Simulation summary

## Ba8La (I4/mmm), (100) surface, 6.3 Å film
r2SCAN+SOC results
D(E) averaged from about 0.2 eV below to about 0.2 eV above E_F: 2.112 states/eV per atom

## HfTaB4 (11-20) (No. 191), film 4.7 angstroms in thickness
HSE12s+SOC results
WF: 4.8 eV

## MnRu5 (No. 38)
PBEsol results
unit cell dimension a: 4.196 Å
b lattice parameter: 2.667 Å
lattice parameter c: 13.81 Å
ρ: 12.04 g/cm3
mean nearest-neighbour (NN) spacing: 2.591 Å
average distance d_avg from Ru to the 12 nearest atoms: 2.636 Å

## Sr2GaNbO6 (No. 87)
PBEsol results
average volume per atom: 12 Å^3/atom

## monoclinic VTe2, freestanding sheet, 2 ML
rMS-RPBEl results
net spin moment: 0.4 μB/atom

## Cd3Zn4Te7 (R3m)
PBEsol results
elastic constant C13: 29.24 GPa
elastic constant C33: 83.48 GPa
elastic constant C44: 16.00 GPa
ν_VRH: 0.321

## CoPd (No. 156), zinc substituting for cobalt (Zn_Co) (site 1 of 6), Zn doping level: 5.56%
r2SCAN results
unit cell dimension a: 2.668 Å
lattice parameter c: 25.57 Å
average nearest-neighbor distance at the 12-coordinate dopant site: 2.620 Å
relative change in mean atomic volume: 0.561 %

## YZnGeN3 (No. 9), gallium substituting for germanium (Ga_Ge), sublattice concentration 1/6
r2SCAN results
unit cell dimension a: 10.36 Å
b lattice parameter: 5.914 Å
lattice parameter c: 5.186 Å
average nearest-neighbor distance at the 4-coordinate dopant site: 1.941 Å
relative change in mean atomic volume: 0.156 %

## CaZnAs (0 1 0) (No. 12), film 12.6 angstroms in thickness
PBEsol results
surface energy: 0.7 J/m2

## Ti2Pd2GaBi (I-42d), (110) surface, 4.3 Å film
r2SCAN results
mean nearest-neighbour (NN) spacing: 2.571 Å
separation of the film's two opposite outermost atomic planes: 3.499 Å
shortest interatomic distance: 2.478 Å

## Sr3Al2Si2 (No. 71)
r2SCAN results
unit cell dimension a: 4.205 Å
b lattice parameter: 4.855 Å
lattice parameter c: 19.18 Å
ρ: 3.164 g/cm3
mean nearest-neighbour (NN) spacing: 2.880 Å
shortest interatomic distance: 2.517 Å
observed: a = 4.07, b = 4.825, c = 18.991 Å (diffraction, on the paper's own axes)

## CsSnS3 (P-1), (110) surface, 10.8 Å film
HISS results
theoretical lowest direct bandgap: 3.539 eV
observed: bulk CsSnS3 (triclinic, P-1): band gap = 2.44 eV

## Cd2HgTe3 (1 0 0) (No. 31), film 6.9 angstroms in thickness
optB88-vdW results
VBM depth below vacuum: 5.3 eV

## D022 NbPd3 (I4/mmm), Cd substituting for Nb, 1 in 9
r2SCAN results
energy of substitution: 0.4 eV

## Zr5RuCo4 (No. 123)
PBEsol results
B_0: 148 GPa

## Heusler ScPt2In (1 1 0), film 6.9 angstroms in thickness
vdW-DF3-opt1 results
WF: 4.4 eV